spin-polarised G₀W₀@HSE06 gives monoclinic MnAgO2 (space group C2/m) (start: HSE06) a margin from the conduction edge up to the lowest empty d level by G0W0 from HSE06 of 0.00 eV.
r2SCAN predicts that orthorhombic NaNO3 (space group Fdd2) has a formation energy of -0.98 eV/atom. Experiment gives NaNO3 (R-3c) a formation enthalpy of -466.68 kJ/mol (298 K).
r2SCAN gives hexagonal FeMn3Zr2 (space group P63/mmc) a density of 6.93 g/cm³, an energy above competing phases of 66 meV/atom, a cohesive energy of 4.40 eV/atom and a states at Fermi level of 0.69 per eV per atom.
r²SCAN+rVV10 predicts that monoclinic Fe3(H2PO4)(PO4)(OH)5·H2O (space group Cm) has a net magnetic moment of 0.00 μB/atom.
PET-MAD, in a cluster expansion on structures that the potential relaxed and DFT didn't gives hexagonal Ir3LaGe2 (space group P6/mmm) (pair: Ge Ir) a share of antisites at 1000 K by a learned potential's cluster expansion of 0.0 % and an ordering energy by a learned potential's cluster expansion of 281 meV per atom.
HSE06 gives half-Heusler LiMgBi (space group F-43m) a volume of 25.8 Å³/atom.
PBE gives rhombohedral Ta2O3 (space group R-3) (nonmagnetic calculation) a volume of 13.9 Å³/atom.
r²SCAN+rVV10 gives YCr2Si2 (space group I4/mmm) a net magnetic moment of 0.00 μB/atom.
r2SCAN predicts that orthorhombic IrRuFe (space group Amm2) has a net magnetic moment of 0.00 μB/atom.
r2SCAN gives orthorhombic FeO2H (space group Imm2) a volume of 11.3 Å³/atom. In experiments on FeO2H (Cmc21), the volume is 9.32 Å³/atom (diffraction).
r2SCAN gives monoclinic VMgCaN3 (space group Cc) a density of 3.23 g/cm³, an energy above competing phases of 22 meV/atom and a cohesive energy of 5.07 eV/atom.
HSE06 gives tetragonal ZnK3H5 (space group I4/mcm) a theoretical least direct gap of 4.86 eV.